First-principles data

## ErPt2 [Fd-3m]
r2SCAN+rVV10 results
a: 7.569 Å
experiment: a = 7.575 Å (diffraction)